Formula; Symmetry; System; Theory; Calculated electronic band gap [eV]; expt.
lead bromide PbBr₃; C2/m; +2.25% [100]/[010] shear strain; evGW0@PBEsol; 3.45; -
indium scandium molybdenum oxide InScMo₂O₈; P-3m1; -; hybrid DFT (HSE06); 3.76; -
calcium lanthanum zirconium oxide CaLaZr₂O₆; R32; -; HSE12s+SOC; 0.00; -
ZrSSe; Pnma; -; hybrid DFT (HSE06); 1.53; ZrSSe (alloy, P-3m1): band gap = 1.32 eV (optical absorption)
Zn₂SnSiN₄; I-4; -1% equibiaxial strain in (001); DFT (r2SCAN); 1.89; -
barium aluminum gallium selenide BaAlGaSe₄; Ama2; uniaxial strain ∥ [001]: -1.5%; hybrid DFT (HSE06); 3.41; -
wurtzite BAs; P63mc; -; CAM-B3LYP; 4.74; BAs (zincblende, F-43m): band gap = 1.82 eV
Sr2As2O2TeSe2; C2/m; -; DFT-PBEsol; 0.70; -
Ti₃S₃Se₂Te; R3; at p = 1 GPa; SOGGA11; 0.00; -
YAgZn2; Fm-3m; -; HISS+SOC; 0.00; -
CuAu-ordered GaAlN2; P-4m2; -; MN15; 5.99; -
intermetallic Pd₈CuAu; Cmmm; -; DFT-PBEsol; 0.00; -
intermetallic Y₂RhAuAl₄; Amm2; -; PBEsol+DMFT; 0.00; -
YTlGeCl6; P312; -; hybrid DFT (HSE06); 4.68; -
beryllium zinc telluride BeZnTe₂; R3m; +1.5% equibiaxial strain in (0001); DD-PBE0; 2.66; -
Ga₃Sb₂N; Cmc2₁; -; DFT (r2SCAN); 0.29; -
scandium niobium arsenide ScNbAs; P4/nmm; -; optB88-vdW; 0.00; -
intermetallic HfPd₅Al; P4/mmm; -; hybrid DFT (HSE06); 0.00; -
Zr2SSe2Te; Cm; -1% uniaxial strain along [010]; HSE06+D3(BJ); 0.00; -
yttrium silver sulfide YAgS₂; P3m1; -; r2SCANh; 3.02; -
calcium mercury fluoride Ca₂HgF₆; Immm; +2.4% equibiaxial strain in (001); DD-RSH-CAM; 8.65; -
Ca₅Se₄Te; I4/m; -3% equibiaxial strain in (001), other strain components zero; M06; 3.55; -
Mg₃Zn₃S₂Se₄; Cm; uniaxial strain ∥ [010]: -1%; hybrid DFT (HSE06); 2.98; -
IrB; P63/mmc; -; r2SCAN+rVV10; 0.00; -